DFT results

| Crystal | Symmetry | System | measured | Theory | Remark | Result |
|---|---|---|---|---|---|---|
| AgIn$_2$NaS$_4$ | C2, #5 | - | - | HSE06@PBE | - | calculated electronic band gap 2.13 eV |
| PrOCl | P4/nmm | (100) surface, 3.9 Å film | - | LDA | - | E$_{vac}$ − E$_F$ 4.21 eV |
| antifluorite Li$_2$S(111) surface | - | 6.6-Å-thick slab | - | PBEsol | - | surface energy γ 0.38 J m⁻² |
| TiRuO4 | Cmmm | - | - | r2SCAN+D3(BJ) | - | near-Fermi-level density of states (DOS, window half-width ≈ 0.2 eV) 0.391 states/eV per atom; spin polarization ratio near the Fermi energy -89.66 %; largest atomic spin magnetic moment 1.139 μ_B |
| zircon-type LuO$_4$P(110) surface | I4$_1$/amd, #141 | 7.2-Å-thick slab | - | PBE+D3 | - | electron affinity χ 2.71 eV |
| ordered In$_{0.5}$Al$_{0.5}$As$_{0.5}$P$_{0.5}$(11$\bar{2}$0) surface | P3m1, #156 | 8.2-Å-thick slab | - | HSE06@PBE | - | calculated electronic band gap 2.38 eV |
| ScTlS2 | P63/mmc | Ca substituting for Tl, 1 in 8 | undoped ScTlS2 (P63/mmc): band gap = 1.51 eV (optical) | PBEsol | - | calculated largest eigenvalue gap in the neighborhood of the Fermi level 0.883 eV; calculated ε(lowest unoccupied) − ε(highest occupied) 0.000 eV |
| NaCl-type AsY | - | P atom occupying an As lattice site (PAs), 1 in every 16 substituted | - | LDA | doubtful: it includes the strain energy of another functional's geometry | substitution energy -0.14 eV |